{"formula": "IrCo5Ni4", "sg": "#156", "xc": "PET-OMat-S (machine-learned potential)", "ΔEf [eV/atom]": 0.04}
{"formula": "PdCu2In", "sg": "P4/mmm", "case": "neutral Cu-on-Pd antisite, 32-atom cell, from the pure elements", "xc": "rev-vdW-DF2", "remark": "doubtful: it includes the strain energy of another functional's geometry", "formation energy E_f [eV]": 0.95}
{"formula": "TiTaWAl", "sg": "#216", "case": "Zr_Ti, on 1 of 8 sublattice sites", "xc": "BEEF-vdW", "ΔE_sub [eV]": 0.40}
{"formula": "K2H2VOF5", "sg": "#15", "case": "Pb_V, on 1 of 4 sublattice sites", "xc": "DFT (PBEsol)", "a [Å]": 10.11, "unit-cell parameter b [Å]": 7.936, "c-axis length [Å]": 7.859, "doped-site bond distance d_avg, averaged over the 6 nearest neighbours [Å]": 2.453, "relative change in volume per atom [%]": 5.246}
{"formula": "BaPdP", "sg": "#109", "case": "(110) slab, slab thickness = 12.4 Å", "xc": "hybrid DFT (HSE06)", "remark": "doubtful: it includes the strain energy of another functional's geometry", "surface energy γ [J m⁻²]": 0.59}
{"formula": "Zr6CoIn2", "sg": "#189", "xc": "DFT (r2SCAN)", "ΔEf [eV/atom]": -0.31}
{"formula": "Mg2LaNbN4", "sg": "#31", "case": "Se_N (site 3 of 3), on 1 of 16 sublattice sites", "xc": "optB88-vdW", "calculated maximum bandgap in the neighbourhood of the Fermi energy [eV]": 1.533, "calculated gap between the highest occupied and lowest unoccupied levels [eV]": 0.073}
{"formula": "SrBi2HfS5O", "sg": "#1", "xc": "BEEF-vdW", "calculated band-gap energy [eV]": 1.91}
{"formula": "Sc2MnRh3", "sg": "Cmmm", "case": "(010) surface, 6.6 Å film", "xc": "DFT (r2SCAN)", "work function φ [eV]": 4.18}
{"formula": "ScMo2Al4", "sg": "#139", "case": "C_i^{0}, 28-atom host supercell", "xc": "hybrid DFT (HSE06)", "density of states within about 0.4 eV of the Fermi energy [states/eV per atom]": 0.318}
{"formula": "Nb8W2Mo", "sg": "#12", "case": "(110) slab, slab thickness = 8.5 Å", "xc": "DFT (r2SCAN)", "density of states within about 0.2 eV of the Fermi energy [states/eV per atom]": 0.869}
{"formula": "NaHF2", "sg": "#58", "xc": "hybrid DFT (HSE06)", "average volume per atom [Å³ per atom]": 11.3, "experiment": "NaHF2 (R-3m): volume 11.98 Å³/atom (diffraction)"}